formula; space group; system; expt.; method; remark; result
Cd₃Ni₂Zr; P6/mmm; -; -; LDA; -; cell volume per atom 16.6 Å^3/atom
C₈H₁₂S₄; P1̄; at 1 GPa; -; r²SCAN+D3(BJ); -; cell volume per atom 10.2 Å^3/atom
Pt₁₀Mg₂As₃P; C2; -; -; HSE06; doubtful: it relaxed to a cell whose proportions differ from the given one's by over 8%; formation energy from the elements -0.47 eV/atom
Ni₂Pt₃Fe; P1̄; C2/m-type ordering; -; r²SCAN-L; -; "density of states within about 0.4 eV of the Fermi energy 0.981 states/eV per atom; spin polarization around the Fermi energy -50.90 %; maximum local spin moment 3.080 μ_B"
ordered Ta₀.₅Nb₀.₅Sn₂; I422; under biaxial strain of +4.5% in the (110) plane, other dimensions fixed; -; PBEsol; -; "density of states within about 0.2 eV of the Fermi energy 0.654 states/eV per atom; energy difference ΔE with respect to the unstrained lattice 65.28 meV per atom; avg. in-plane stress (+ = tension) 9.279 GPa"
C20H8N2S4; P21/c; at 1 GPa; -; r²SCAN+D3(BJ); -; theoretical energy gap 2.00 eV
PdF3; R-3c; +3.6% biaxial strain in the (10-10) plane; unstrained PdF3 (R-3c): volume = 12.78 Å³/atom (diffraction); r²SCAN; -; cell volume per atom 13.5 Å^3/atom
In₇N₃Sb₂As₂; P1; -; -; PBEsol+D3; doubtful: it includes the strain energy of another functional's geometry; formation energy from the elements -0.04 eV/atom